Simulation summary

La2GaN3 in C2/c / r²SCAN / cell volume per atom 15.6 A^3/atom
Hf₃Zr₅C₂N₂ in C2 / GGA-PBEsol / cell volume per atom 16.2 A^3/atom
Pb₂TiRuO₆ in Pm / r²SCAN+D3(BJ) / cell volume per atom 13.6 A^3/atom
Fe₂PtNi in R-3m / GGA-PBEsol / cell volume per atom 12.3 A^3/atom
Mg₃SiS in Imma / MACE-MPA-0 (machine-learned potential) / cell volume per atom 22.0 A^3/atom
BNbO₄ in F-43m / SevenNet-l3i5 (machine-learned potential) / cell volume per atom 18.7 A^3/atom [experiment: BNbO4 (I41/amd): volume = 8.81 Å³/atom (diffraction)]
CdCN₂ in I-42d / WC / cell volume per atom 16.8 A^3/atom [experiment: CdCN2 (R-3m): volume = 13.10 Å³/atom (diffraction)]
LiMgCl₂Br in P2₁/m / HSE / cell volume per atom 23.0 A^3/atom
RaIrPtSe₆ in P312 / GGA-PBEsol / cell volume per atom 28.8 A^3/atom
FeCoPtNi in R3m / MACE-MPA-0 (machine-learned potential) / cell volume per atom 12.8 A^3/atom
GaPTe2Se2 in P1 / HSE / cell volume per atom 30.8 A^3/atom
Rb₂Si₂Se₅ in C2/c / GGA-PBEsol / cell volume per atom 32.3 A^3/atom
K₂LiAg₃V₂O₈ in P-4 / MACE-MPA-0+D3(BJ) (machine-learned potential) (remark: doubtful: it relaxed to a cell whose proportions differ from the given one's by over 8%) / cell volume per atom 14.8 A^3/atom
Sc₄CS₃ in Cmmm / HISS / cell volume per atom 16.3 A^3/atom
CsRb₃KNaAs₂ in P3m1 / GGA-PBEsol / cell volume per atom 38.3 A^3/atom
Cs2MnSnTe4 in Fddd / GGA-PBEsol / cell volume per atom 39.5 A^3/atom [experiment: volume = 41.67 Å³/atom (diffraction)]